First-principles data

Compound, Space group, Case, measured, Theory, Remark, Result
Sb₂Te₃, -, "2D sheet, under an in-plane biaxial strain of -1%", -, LDA, -, average nearest-neighbor distance ⟨d_NN⟩ 2.989 angstrom; thickness d from the bottommost to the topmost atom 7.395 angstrom; minimum first-shell coordination distance d_min of Te 2.957 angstrom; longest Te bond length in the first coordination shell 3.116 angstrom
SiO₂, #182, -, "SiO2 (P42/mnm): optical gap 8.75 eV (single crystal, 290 K, optical absorption threshold)", r2SCAN+D3(BJ), -, calculated E_g (direct) 6.255 eV
ZrS2, -, "sheet, -1.5% biaxial strain in its plane", -, GFN1-xTB (tight binding), -, calculated E_g (direct) 1.106 eV
GaScTe₃, #156, -, -, PBE+D3(BJ), without LO-TO splitting, top zone-centre optical mode 298 cm^-1
Ge₅SiP₆, #8, -, -, PBE+D3(BJ), -, a-axis lattice constant 14.47 angstrom; lattice constant b 3.657 angstrom; c lattice constant 8.979 angstrom; density 4.072 g/cm3; average nearest-neighbor distance ⟨d_NN⟩ 2.344 angstrom; lattice parameter β (conventional cell) 97.87 deg
Ag₄Rh, #87, -, -, r2SCAN, -, density of states within about 0.4 eV of the Fermi energy 0.480 states/eV per atom
SbGa₂AlP₄, #115, -, -, BLYP, -, atomic volume 25.1 Å^3/atom
Ni₂PtFe, #187, -, -, EAM (force field), -, atomic volume 11.8 Å^3/atom
MnKNaF₄, #107, -, -, PBE+U, -, net spin moment 0.71 Bohr magnetons per atom
BiSb₃Te₆, -, 2D sheet, -, PW91, -, harmonic average of the effective mass of holes over crystal directions 0.634 m_0
GaSb, #166, -, GaSb (F-43m): bulk modulus 56.5 GPa, PBEsol, -, bulk elastic modulus 50 GPa
Gd₃LaS₆, #156, -, -, PBE, -, atomic volume 24.8 Å^3/atom
Ba2PCl, R-3m, -, -, HSE06@PBE, -, calculated E_g (direct) 1.822 eV
Pd₂TaHfSi₄, #6, -, -, r2SCAN, -, atomic volume 15.9 Å^3/atom
ordered RbCl₀.₈I₀.₂, #123, -, -, PET-OMAD-S (machine-learned potential), -, lowest optical phonon frequency at Γ (imaginary shown as negative) -37.02 cm^-1
Sn3SiGe5C9, P31m, -2% biaxial strain in the (0001) plane, -, GLLB-SC, -, harmonic average of the effective mass of holes over crystal directions 0.420 m_0
ZrHf₂N₂, #166, (101̄0) in-plane biaxial strain of +2.4%, -, PET-OMAD-S (machine-learned potential), -, total energy per atom referenced to zero strain 17.95 meV per atom; direction-averaged in-plane stress σ_ip (positive for tension) 8.354 GPa
Ge₄S₂SeTe, #47, -, -, PBEsol, -, density 5.446 g/cm3; average nearest-neighbor distance ⟨d_NN⟩ 2.747 angstrom; a-axis lattice constant 3.925 angstrom; lattice constant b 5.564 angstrom; c lattice constant 7.836 angstrom; average distance from the Ge site to its 6 nearest neighbors 2.776 angstrom
VTiO₄, #119, (001) in-plane biaxial strain of +0.75%, -, LDA, -, perpendicular strain ε_⊥ along the (001) normal -1.224 %
ZrSi₂O₆, #21, -2% strain applied along the [010] axis, -, PET-OMat-S (machine-learned potential), -, atomic volume 17.3 Å^3/atom
ordered Hf₀.₇₅Zr₀.₂₅O₂, #111, (001) in-plane biaxial strain of +2.4%, -, CHGNet 0.3.0 (machine-learned potential), -, total energy per atom referenced to zero strain 19.57 meV per atom; direction-averaged in-plane stress σ_ip (positive for tension) 11.17 GPa
tetragonal rutile SnO₂, -, (001) in-plane biaxial strain of -0.8%, unstrained SnO2 (P42/mnm): volume 11.92 Å³/atom (diffraction), MACE-MPA-0 (machine-learned potential), -, atomic volume 12.4 Å^3/atom
cubic AlP, -, -, "electronic permittivity 7.6 (zincblende, 300 K), refractive index 3 (zincblende, 298 K)", PBE, -, average high-frequency dielectric constant 8.130; orientationally averaged refractive index in the long-wavelength limit 2.851; extraordinary minus ordinary refractive index 0.000
Ti2AlN, P63/mmc, +1% biaxial strain in the (10-10) plane, -, LDA, -, density of states within about 0.2 eV of the Fermi energy 0.466 states/eV per atom